First-principles data

Calculations on tetragonal Pb2ZrTiO6 in I4mm, No. 107 with DFT-PBEsol yield a min. optical phonon freq. at Γ (imag. as negative) of -25.96 cm^-1, a ⟨ε∞⟩ of 6.875, a n∞ (orientational average) of 2.622 and a Δn (ne − no) of -0.061. Experimentally, PbZr0.5Ti0.5O3 (alloy, P4mm) has a refractive index of 2.54 (film, ellipsometry at 633 nm). Experimentally, PbZr0.5Ti0.5O3 (perovskite, P4mm) has an electronic permittivity of 5.64 (film, spectroscopic ellipsometry).
Calculations on trigonal Sn6C5Ge in P31m, No. 157 with DFT (r2SCAN) yield a formation enthalpy of 0.7 eV/atom.
Calculations on a sheet of ZrNBr (-1% biaxial strain in its plane) with TPSS yield a CBM depth below vacuum of 4.5 eV.
With DFT (r2SCAN), we obtain for tetragonal In2NAs in P-4m2, No. 115 an elastic constant C44 of 41.17 GPa, a VRH Poisson's ratio of 0.329, a Vickers hardness HV from an empirical formula of 5.063 GPa, a longitudinal wave velocity of the polycrystalline aggregate of 4.589 km s⁻¹, a transverse sound velocity vt of the polycrystalline aggregate of 2.316 km s⁻¹ and an elastic Debye temperature θD of 279.5 K.